Calculated properties

## orthorhombic LiCoCl$_3$ (Cmc2$_1$), spins alternating (001) planes
DFT-LDA results
largest spin moment on one atom: 2.358 μB

## Sr2CrTaO6 (P4/mbm)
LDA+U results
remark: not the ground state
largest spin moment on one atom: 2.743 μB

## tetragonal Cs$_2$RhF$_5$ (P4/mmm)
SCAN+rVV10 results
largest spin moment on one atom: 0.000 μB

## rhombohedral Cu$_2$MoCl$_6$ (R$\bar{3}$), +1.5% biaxial strain in the (0001) plane
HSE06+D3(BJ) results
largest spin moment on one atom: 1.785 μB

## orthorhombic V$_4$O$_9$ (Pnma), +1.5% uniaxial strain along [010]
HISS results
largest spin moment on one atom: 0.833 μB
energy relative to the unstrained cell: 2.333 meV/atom
uniaxial stress, positive in tension: 4.276 GPa

## γ-manganese(IV) oxide (C2/m)
HISS results
remark: not the ground state
largest spin moment on one atom: 2.767 μB
lab value: MnO2 (rutile, P42/mnm): ordered moment = 2.34 μB (for Mn, neutron scattering)

## monoclinic Y$_2$ZnMnO$_6$ (C2/m), spins ferromagnetic
mTASK results
largest spin moment on one atom: 3.119 μB

## rhombohedral Ca$_2$MgRhO$_6$ (R$\bar{3}$)
rSCAN results
remark: not the ground state
largest spin moment on one atom: 1.506 μB

## DyIBr (P21/m), on the lattice of LaIBr
HSE06+D3(BJ) results
largest spin moment on one atom: 4.040 μB

## triclinic Cr$_2$VNb$_2$N$_5$ (P1), P1 order
HSE06 hybrid DFT results
remark: doubtful
largest spin moment on one atom: 2.774 μB

## tetragonal Na$_3$CrO$_8$ (I$\bar{4}$2m)
HSE06 hybrid DFT results
largest spin moment on one atom: 1.130 μB

## monoclinic RbCaVI$_2$Cl$_4$ (C2), spins ferromagnetic
WC results
largest spin moment on one atom: 2.000 μB

## SrBiFeNbO6 (R3)
MS2 results
largest spin moment on one atom: 3.632 μB

## monoclinic Cs$_2$PuO$_2$F$_4$ (C2/m)
PBEsol+SOC results
largest spin moment on one atom: 1.883 μB
largest orbital moment on one atom, in size: 1.728 μB

## orthorhombic Fe$_2$TlTe$_3$ (Cmcm), spins parallel
HSE06 hybrid DFT results
largest spin moment on one atom: 2.965 μB

## MnSe (P-3m1)
mTASK results
largest spin moment on one atom: 4.556 μB

## rock salt neptunium mononitride
DFT (PBEsol) results
remark: doubtful
largest spin moment on one atom: 2.377 μB
lab value: ordered moment = 1.4 μB (polycrystal, for Np)

## trigonal Na$_2$IrF$_6$ (disodium hexafluoroiridate) (P$\bar{3}$1m), -0.5% biaxial strain in the (0001) plane
HSE06 hybrid DFT results
largest spin moment on one atom: 0.633 μB
energy relative to the unstrained cell: 0.129 meV/atom
mean in-plane stress, positive in tension: -0.316 GPa

## rhombohedral RuAgF$_6$ (R$\bar{3}$), -1.2% uniaxial strain along [0001]
HSE06 hybrid DFT results
largest spin moment on one atom: 2.269 μB
uniaxial stress, positive in tension: -0.058 GPa

## trigonal SrMnSO$_6$ (P312)
DD-RSH-CAM results
largest spin moment on one atom: 3.263 μB

## MnZnGa4O8 (F-43m), +1% biaxial strain in the (111) plane
DFT (PBEsol) results
largest spin moment on one atom: 4.364 μB
energy relative to the unstrained cell: 2.031 meV/atom
mean in-plane stress, positive in tension: 3.307 GPa

## monoclinic V$_2$Nb$_2$O$_7$ (C2/m)
r2SCAN meta-GGA results
largest spin moment on one atom: 2.516 μB

## trigonal TiMnCrO$_6$ (P312), +3.6% shear strain between [0001] and [1-100]
TASK results
remark: not the ground state
largest spin moment on one atom: 3.068 μB

## rhombohedral RbCrSe$_2$ (R$\bar{3}$m), spins up-up-down-down
r2SCAN meta-GGA results
largest spin moment on one atom: 2.884 μB
energy relative to the parallel start: 53.13 meV per Cr atom

## α-oxygen (C2/m), at 4.5 GPa
DFT-LDA results
largest spin moment on one atom: 1.000 μB

## trigonal Na$_2$MnF$_6$ (P$\bar{3}$1m), spins alternating (0001) planes
HSE06 hybrid DFT results
largest spin moment on one atom: 2.662 μB
energy relative to the ferromagnetic start: -0.06 meV per Mn atom

## rhombohedral Pr$_2$PdZnO$_6$ (R$\bar{3}$)
PBEsol+SOC results
largest spin moment on one atom: 1.707 μB
largest orbital moment on one atom, in size: 1.244 μB

## monoclinic OsS$_2$Cl$_{12}$ (C2/m)
r²SCAN+rVV10 results
largest spin moment on one atom: 1.531 μB

## HoNi₃B₂ (P6/mmm)
PBEsol+SOC results
remark: not the ground state
largest spin moment on one atom: 3.500 μB
largest orbital moment on one atom, in size: 4.119 μB

## CoNiZnO4 (Imma), at 2.5 GPa
HSE06 hybrid DFT results
largest spin moment on one atom: 0.882 μB

## rhombohedral BaVBr$_6$ (R$\bar{3}$)
HSE06 hybrid DFT results
largest spin moment on one atom: 1.113 μB

## rhombohedral MnB$_2$GeO$_6$ (R$\bar{3}$), spins alternating (0001) planes
r2SCAN meta-GGA results
largest spin moment on one atom: 4.468 μB
energy relative to the ferromagnetic start: -1.04 meV per Mn atom